Calculated properties

compound & space group & system & theory & remark & result & lab value \\
\hline
Al$_2$GaN$_3$ & I4/mmm & -0.8% biaxial strain parallel to (001) & r²SCAN & doubtful & lattice contribution to the c-axis thermal conductivity at 300 K 22.56 W/mK & - \\
PbGeSi$_8$ & R3m & - & PBEsol & doubtful; metallic, and in good metals electrons carry most of the heat; the lattice part leaves out scattering by electrons, so may be too high & lattice contribution to the c-axis thermal conductivity at 300 K 1.609 W/mK & - \\
GaNaSe$_2$ & P$\bar{3}$m1 & - & r²SCAN & - & lattice contribution to the c-axis thermal conductivity at 300 K 1.404 W/mK & - \\
2H-AlAgO$_2$ & - & - & PBEsol & doubtful: two programs disagree under PBEsol & lattice contribution to the c-axis thermal conductivity at 300 K 33.35 W/mK & - \\
Ga$_4$NP$_2$As & P$\bar{4}$m2 & - & PBEsol & doubtful & lattice contribution to the c-axis thermal conductivity at 300 K 14.62 W/mK & - \\
ZnSiN$_2$ & R$\bar{3}$m & pressurized to 2 GPa & PBEsol & doubtful & lattice contribution to the c-axis thermal conductivity at 300 K 6.279 W/mK & - \\
ordered AlP$_{0.4}$Sb$_{0.6}$ & R3m & - & PBEsol & doubtful & lattice contribution to the c-axis thermal conductivity at 300 K 14.24 W/mK & - \\
Ga$_2$S$_2$Te & I4$_1$md & - & PBEsol & doubtful & lattice contribution to the c-axis thermal conductivity at 300 K 3.015 W/mK & - \\
Sr$_2$TeF$_2$ & I4/mmm & - & r²SCAN & doubtful: two programs disagree under PBEsol & lattice contribution to the c-axis thermal conductivity at 300 K 3.014 W/mK & - \\
anatase (TiO$_2$) & - & - & r²SCAN & doubtful: two programs disagree under PBEsol & lattice contribution to the c-axis thermal conductivity at 300 K 7.020 W/mK & TiO2 (I41/amd): thermal conductivity 4.3 W/(m K) (film, 345 nm, along c, 295 K, time-domain thermoreflectance) \\
MgCd3HgSe5 & R3m & - & PBEsol & doubtful: two programs disagree under PBEsol & lattice contribution to the c-axis thermal conductivity at 300 K 1.127 W/mK & - \\
Cd$_3$SSe$_2$ & I$\bar{4}$m2 & - & r²SCAN & doubtful & lattice contribution to the c-axis thermal conductivity at 300 K 6.641 W/mK & - \\
Al$_5$InP$_6$ & P3m1 & - & r²SCAN & doubtful & lattice contribution to the c-axis thermal conductivity at 300 K 15.52 W/mK & - \\
1T-HfS$_2$ & - & - & r2SCAN+D3(BJ) & doubtful & lattice contribution to the c-axis thermal conductivity at 300 K 2.726 W/mK & - \\
CdZn2Se3 & P3m1 & - & r²SCAN & doubtful & lattice contribution to the c-axis thermal conductivity at 300 K 4.492 W/mK & - \\
3R-WS2 & R3m & - & rev-vdW-DF2 & doubtful: two programs disagree under rev-vdW-DF2 & lattice contribution to the c-axis thermal conductivity at 300 K 3.269 W/mK & WS2 (P63/mmc): thermal conductivity 2.9 W/(m K) (along c, 295 K, frequency-domain thermoreflectance) \\
Al2B2P3Sb & R3m & - & PBEsol & doubtful & lattice contribution to the c-axis thermal conductivity at 300 K 13.93 W/mK & - \\
AlIn$_3$As$_2$Sb$_2$ & P3m1 & - & PBEsol & doubtful & lattice contribution to the c-axis thermal conductivity at 300 K 4.621 W/mK & - \\
AlGa$_2$BSb$_4$ & P3m1 & - & r²SCAN & doubtful; metallic, and in good metals electrons carry most of the heat; the lattice part leaves out scattering by electrons, so may be too high & lattice contribution to the c-axis thermal conductivity at 300 K 13.35 W/mK & - \\
Mg3Zn3S4Se2 & P3m1 & - & PBEsol & doubtful & lattice contribution to the c-axis thermal conductivity at 300 K 4.921 W/mK & - \\
BiBeNa & P6$_3$/mmc & - & r²SCAN & doubtful: two programs disagree under PBEsol & lattice contribution to the c-axis thermal conductivity at 300 K 1.041 W/mK & - \\
MgCN$_2$ & P6$_3$/mmc & +1.5% shear, axes [1$\bar{1}$00] and [11$\bar{2}$0] & PBEsol & doubtful & lattice contribution to the c-axis thermal conductivity at 300 K 17.39 W/mK & - \\
ordered Al$_{0.5}$Ga$_{0.5}$P & P$\bar{4}$m2 & 4/4 SL & PBEsol & doubtful & lattice contribution to the c-axis thermal conductivity at 300 K 26.85 W/mK & - \\
Ga$_2$MgSiN$_4$ & I$\bar{4}$2m & - & PBEsol & doubtful: two programs disagree under PBEsol & lattice contribution to the c-axis thermal conductivity at 300 K 70.82 W/mK & - \\
Al$_2$In$_3$SbAs$_4$ & R3m & - & PBEsol & doubtful: two programs disagree under PBEsol & lattice contribution to the c-axis thermal conductivity at 300 K 3.667 W/mK & - \\
Ti2Sn3C5 & P3m1 & - & PBEsol & doubtful & lattice contribution to the c-axis thermal conductivity at 300 K 21.64 W/mK & - \\
ZnBaAsF & P4/nmm & - & PBEsol & doubtful & lattice contribution to the c-axis thermal conductivity at 300 K 3.555 W/mK & - \\
ordered Ge$_{0.75}$Si$_{0.25}$ & P$\bar{3}$m1 & - & r²SCAN & doubtful: two programs disagree under PBEsol & lattice contribution to the c-axis thermal conductivity at 300 K 33.00 W/mK & - \\
AlB$_2$N$_2$P & I$\bar{4}$m2 & uniaxial strain ε = -3% along [110] & PBEsol & doubtful & lattice contribution to the c-axis thermal conductivity at 300 K 72.32 W/mK & - \\
CdCl$_2$ & P$\bar{3}$m1 & - & rev-vdW-DF2 & doubtful: two programs disagree under rev-vdW-DF2 & lattice contribution to the c-axis thermal conductivity at 300 K 0.722 W/mK & - \\
In6AlAs6P & R3m & - & PBEsol & doubtful & lattice contribution to the c-axis thermal conductivity at 300 K 9.979 W/mK & - \\
SnCdO$_3$ & R3c & - & r²SCAN & doubtful: two programs disagree under PBEsol & lattice contribution to the c-axis thermal conductivity at 300 K 7.200 W/mK; mean phonon thermal conductivity κ$_{ph}$ at 300 K, excluding phonon-isotope scattering 7.529 W/mK & - \\